With PET-OMat-S+D3(BJ) (machine-learned potential), we obtain for the (010) surface of Ga3PAs2 (space group Imm2) (12.0 Å film) a surface formation energy of 0.83 J m-2.
Calculations on tin replacing indium (Sn(In)) (site 1 of 2) in ordered In0.5Ga0.5P (space group R3m, no. 160) (1 in 8) with PBEsol yield a unit-cell edge length a of 4.011 Å, a lattice parameter c of 39.45 Å, an average nearest-neighbor distance at the 4-coordinate dopant site of 2.532 Å and a volumetric strain based on volume per atom of 0.844 %.
With PBEsol, we obtain for Sr2CoH6(111) surface (space group Fm-3m, no. 225) (17.2 Å film) (remark: doubtful: it includes the strain energy of another functional's geometry) a surface formation energy of 0.59 J m-2.
Calculations on the (110) surface of TiNbRu2 (space group P4/mmm) (6.5 Å film) with PBE (remark: doubtful) yield a density of electronic states g(E) within roughly 0.2 eV on either side of the Fermi level of 0.771 states/eV per atom.
Calculations on zinc blende ZnS with PBE yield a longitudinal acoustic velocity (polycrystalline average) of 5.355 km/s, a transverse sound velocity vt of the polycrystalline aggregate of 2.904 km/s and a Debye temperature ΘD from the average sound velocity of 354.1 K. In the lab, it shows a longitudinal speed of sound of 5.51 km/s (β), a transverse speed of sound of 2.78 km/s (from the shear modulus and density) and a Debye temperature of 340 K (β (cubic), single crystal).
Calculations on the (110) surface of Li3Sb (space group Fm-3m) (9.3 Å film) with PBE yield an ionization potential of 3.78 eV. As measured, Li3Sb (α, Na3As type, P63/mmc) has an ionisation energy of 3.9 eV (photoemissive threshold).
With PBE, we obtain for Ga substituting for As in Pd5InAs (space group P4/mmm) (1 in 4) a unit-cell edge length a of 4.055 Å, a lattice parameter c of 7.071 Å, an average nearest-neighbor distance at the 8-coordinate dopant site of 2.538 Å and a volumetric strain based on volume per atom of -0.001 %.
With LDA, we obtain for LiBiO3(11-20) surface (space group R-3c, no. 167) (5.4 Å film) an ionization potential of 7.30 eV.
Calculations on ordered Mg0.2Cd0.4Zn0.4Te(11-20) surface (space group R3m, no. 160) (6.7 Å film) with PET-OMat-S+D3(BJ) (machine-learned potential) yield a surface formation energy of 0.41 J m-2.
Calculations on antimony replacing selenium (Sb(Se)) in 1T-PtSe2 (space group P-3m1, no. 164) (1 in 18) with SevenNet-0 (machine-learned potential) (remark: doubtful: it includes the strain energy of another functional's geometry) yield a substitution energy of -0.35 eV.
With PBE+D3(BJ), we obtain for ordered Hf0.5Zr0.5Se3 (space group Pm, no. 6) a mean atomic volume of 22.9 Å³/atom.
Calculations on B2 NiAl (space group Pm-3m) with PBE yield a density of electronic states g(E) within roughly 0.4 eV on either side of the Fermi level of 0.428 states/eV per atom.